With HSEsol, we obtain for Sn5Ge4C3 in Cm (remark: doubtful) an electronic DOS in a window of about ±0.4 eV centered on the Fermi energy of 0.227 states/eV per atom.
Calculations on trigonal CoNi2InSb in P3m1 with r2SCAN meta-GGA yield a phonon-limited basal-plane resistivity at 300 K of 13.40 μΩ-cm, a phonon-limited electrical resistivity ρc at 300 K of 53.24 μΩ-cm, an electron-phonon coupling constant λ of 0.322 and an electronic mean free path at T = 300 K of 5.843 nm.
Calculations on monoclinic ScBi3Se2Te4 in Pm with r2SCAN+D3(BJ) yield a ΔHf of -0.66 eV atom⁻¹.
Calculations on monoclinic Ag2Ga2STe3 in C2 (under an applied pressure of 4.5 GPa) with GGA-PBEsol (remark: without LO-TO splitting) yield a maximum zone-center phonon frequency (no LO-TO splitting) of 350 cm^-1.
With PET-MAD-S 1.6 (machine-learned potential), we obtain for trigonal In5AlP4As2 in P3m1 (under biaxial strain of +1.6% in the (0001) plane) a cell volume per atom of 26.3 Å³/atom.
With HSE06 hybrid DFT, we obtain for tetragonal Ti3NbPt2 in P4/mmm an electronic DOS in a window of about ±0.4 eV centered on the Fermi energy of 0.790 states/eV per atom and a highest Γ-point phonon frequency of the simulation cell of 304.4 cm^-1.
Calculations on MgZnSi2Sb3P in P1 (+1.6% uniaxial strain along [001], other dimensions held) with DD-r2SCANH yield a computed minimum direct band gap of 1.374 eV.
With GGA-PBEsol, we obtain for tetragonal LiCoBr4 in I-4 a magnetization M of 0.00 μB per atom.
With AM05, we obtain for PNO in P32 a computed bandgap energy of 5.45 eV.
Calculations on YMgLa2 in Fm-3m with optB88-vdW (remark: without LO-TO splitting) yield a maximum zone-center phonon frequency (no LO-TO splitting) of 178 cm^-1.
Calculations on CoNiAg in I4mm with r2SCAN meta-GGA yield a cell volume per atom of 13.0 Å³/atom.
With PET-MAD-S 1.6 (machine-learned potential), we obtain for Sr2In in I4/mmm a bulk modulus of 17 GPa.
With GW (G0W0@r2SCAN), we obtain for NaRhTe2 in P-3m1 a computed minimum direct band gap of 1.068 eV.
Calculations on Zr4C3N in P4/mmm with r2SCAN meta-GGA yield an electron-phonon resistivity at 300 K of 18.5 μΩ-cm.
With r2SCAN meta-GGA, we obtain for rhombohedral Ba2LaRuO6 in R-3 (under uniaxial strain of +1% in the [11-20] direction) (remark: not the ground state) a cell volume per atom of 15.7 Å³/atom. Experimentally, unstrained Ba2LaRuO6 (P-1) has a volume of 15.59 Å³/atom (diffraction).
Calculations on MnP2 in P6/mmm with GGA-PBEsol (remark: not the ground state) yield a highest Γ-point phonon frequency of the simulation cell of 187.7 cm^-1 and a largest single-site spin moment (m_max) of 2.882 μB.
With HSE06 hybrid DFT, we obtain for Ba2As in I4/mmm (remark: without LO-TO splitting) a maximum zone-center phonon frequency (no LO-TO splitting) of 137 cm^-1.
Calculations on rhombohedral RbK2ScCl6 in R-3 with r2SCAN+D3(BJ) (remark: without LO-TO splitting) yield a maximum zone-center phonon frequency (no LO-TO splitting) of 289 cm^-1.
Calculations on tetragonal Al4NP2As in P-4m2 with vdW-DF3-opt1 (remark: doubtful: it includes the strain energy of another functional's geometry) yield a ΔHf of -0.67 eV atom⁻¹.
Calculations on tetragonal SrZn2GaSi in I4mm (under uniaxial strain of +2.4% in the [100] direction) with r2SCAN meta-GGA yield a cell volume per atom of 19.7 Å³/atom.
With r2SCAN+rVV10, we obtain for trigonal TiV2CN2 in P3m1 (at the lattice parameters of TiW2CN2) a magnetization M of 0.30 μB per atom.
Calculations on LaPtSb in P63mc with HSE06 hybrid DFT yield a cell volume per atom of 25.2 Å³/atom.
With PET-OMAD-S (machine-learned potential), we obtain for KPbIrH6 in P3m1 (remark: without LO-TO splitting) a maximum zone-center phonon frequency (no LO-TO splitting) of 2013 cm^-1.
Calculations on Cd3Zn2Se4Te in Cm (at 2 GPa) with Stillinger-Weber (force field) (remark: without LO-TO splitting) yield a maximum zone-center phonon frequency (no LO-TO splitting) of 316 cm^-1.